First-principles data

r2SCAN predicts that Y2SiMoO8 (I-4) (remark: without LO-TO splitting) has a highest phonon wavenumber at q = 0 (without LO–TO splitting) of 896 cm⁻¹.
PET-MAD-S 1.6 (machine-learned potential) predicts that rock-salt TaC (Fm-3m) (+3% strain applied along the [111] axis) (remark: without LO-TO splitting) has a highest phonon wavenumber at q = 0 (without LO–TO splitting) of 511 cm⁻¹.
PBEsol gives RbNa2As (Fm-3m) (remark: without LO-TO splitting) a highest phonon wavenumber at q = 0 (without LO–TO splitting) of 150 cm⁻¹.
PBEsol predicts that Pb3Sn3S2Se4 (P-3m1) (remark: without LO-TO splitting) has a highest phonon wavenumber at q = 0 (without LO–TO splitting) of 225 cm⁻¹.
PBEsol predicts that NbRuMo (P3m1) (remark: without LO-TO splitting) has a highest phonon wavenumber at q = 0 (without LO–TO splitting) of 216 cm⁻¹.
PET-OMat-S (machine-learned potential) gives MoCoRh5Ga (Pmmm) (remark: without LO-TO splitting) a highest phonon wavenumber at q = 0 (without LO–TO splitting) of 237 cm⁻¹.
PET-MAD-S 1.6 (machine-learned potential) gives Ti2Rh2Co3Ni (Fmmm) (+2.4% strain applied along the [001] axis) (remark: without LO-TO splitting) a highest phonon wavenumber at q = 0 (without LO–TO splitting) of 288 cm⁻¹.
HSE06 predicts that LiMoOsAl (F-43m) (remark: without LO-TO splitting) has a highest phonon wavenumber at q = 0 (without LO–TO splitting) of 484 cm⁻¹.
PBEsol predicts that NbRu2Pt (P4/mmm) (remark: without LO-TO splitting) has a highest phonon wavenumber at q = 0 (without LO–TO splitting) of 207 cm⁻¹.
PBEsol gives FeRh3Al2 (P4/mmm) (+1.5% strain applied along the [100] axis) (remark: without LO-TO splitting) a highest phonon wavenumber at q = 0 (without LO–TO splitting) of 378 cm⁻¹.
PBEsol gives Hf4CO3 (Pm-3m) (remark: without LO-TO splitting) a highest phonon wavenumber at q = 0 (without LO–TO splitting) of 560 cm⁻¹.
PBEsol predicts that MgHgTh2N4 (Pmm2) (remark: without LO-TO splitting) has a highest phonon wavenumber at q = 0 (without LO–TO splitting) of 548 cm⁻¹.
HSE06 gives PtAg3 (Pm-3m) (biaxially strained by -1% in the (111) plane) (remark: without LO-TO splitting) a highest phonon wavenumber at q = 0 (without LO–TO splitting) of 180 cm⁻¹.
PET-OMat-S (machine-learned potential) predicts that KAlSe2 (R-3m) (remark: without LO-TO splitting) has a highest phonon wavenumber at q = 0 (without LO–TO splitting) of 349 cm⁻¹.
HSE06 predicts that B4PAs2Sb (R3m) (remark: without LO-TO splitting) has a highest phonon wavenumber at q = 0 (without LO–TO splitting) of 801 cm⁻¹.
PET-OMat-S (machine-learned potential) gives PdGa3 (Cmcm) (remark: without LO-TO splitting) a highest phonon wavenumber at q = 0 (without LO–TO splitting) of 257 cm⁻¹.
PBEsol predicts that V4ZnC2S (P-6m2) (remark: without LO-TO splitting) has a highest phonon wavenumber at q = 0 (without LO–TO splitting) of 708 cm⁻¹.
PBEsol predicts that ordered Cd0.25Mg0.75Te (Pmm2) (remark: without LO-TO splitting) has a highest phonon wavenumber at q = 0 (without LO–TO splitting) of 272 cm⁻¹.
r2SCAN gives CsCl3 (R-3m) (remark: without LO-TO splitting) a highest phonon wavenumber at q = 0 (without LO–TO splitting) of 270 cm⁻¹.
HSE06 predicts that YZrZnCd (I4/mmm) (remark: without LO-TO splitting) has a highest phonon wavenumber at q = 0 (without LO–TO splitting) of 188 cm⁻¹.
PBEsol gives CuNb2S5O (P1) (uniaxial ε_[010] = +4.5%, ε⊥ = 0) (remark: without LO-TO splitting) a highest phonon wavenumber at q = 0 (without LO–TO splitting) of 652 cm⁻¹.
r2SCAN predicts that Nb2WSi6 (C222) (remark: without LO-TO splitting) has a highest phonon wavenumber at q = 0 (without LO–TO splitting) of 423 cm⁻¹.
PBEsol gives Cu3AsS4 (P-43m) (+3% (111) biaxial strain, out-of-plane dimension fixed) (remark: without LO-TO splitting) a highest phonon wavenumber at q = 0 (without LO–TO splitting) of 302 cm⁻¹.
MACE-MPA-0 (machine-learned potential) gives BeCa2O3 (Imm2) (remark: doubtful; without LO-TO splitting) a highest phonon wavenumber at q = 0 (without LO–TO splitting) of 566 cm⁻¹.
PET-OMat-S (machine-learned potential) gives Ga7N2P4As (R3m) (remark: without LO-TO splitting) a highest phonon wavenumber at q = 0 (without LO–TO splitting) of 568 cm⁻¹.
r2SCAN+D3(BJ)-ATM gives Li3MoO3F3 (R3) (remark: without LO-TO splitting) a highest phonon wavenumber at q = 0 (without LO–TO splitting) of 941 cm⁻¹.
r2SCAN gives YO2 (C2/m) (remark: without LO-TO splitting) a highest phonon wavenumber at q = 0 (without LO–TO splitting) of 898 cm⁻¹.
As measured, InMnO3 (hexagonal ferroelectric P6_3cm, P63cm) at ambient pressure has a highest zone-centre phonon of 680 cm⁻¹ (10 K, polarised Raman spectroscopy). HSE06 predicts that InMnO3 (P63/mmc) (at 3 GPa) (remark: without LO-TO splitting) has a highest phonon wavenumber at q = 0 (without LO–TO splitting) of 755 cm⁻¹.
PET-MAD-S 1.6+D3(BJ) (machine-learned potential) gives SiF4 (I-43m) (remark: without LO-TO splitting) a highest phonon wavenumber at q = 0 (without LO–TO splitting) of 963 cm⁻¹.
r2SCAN predicts that BaLa2Se4 (Fd-3m) (remark: without LO-TO splitting) has a highest phonon wavenumber at q = 0 (without LO–TO splitting) of 178 cm⁻¹.
PET-OMat-S (machine-learned potential) gives ordered CdSe0.5Te0.5 (R-3m) (remark: without LO-TO splitting) a highest phonon wavenumber at q = 0 (without LO–TO splitting) of 139 cm⁻¹.
r2SCAN+rVV10 predicts that CoGe2N2S2 (C2/m) (external pressure of 2 GPa) (remark: without LO-TO splitting) has a highest phonon wavenumber at q = 0 (without LO–TO splitting) of 735 cm⁻¹.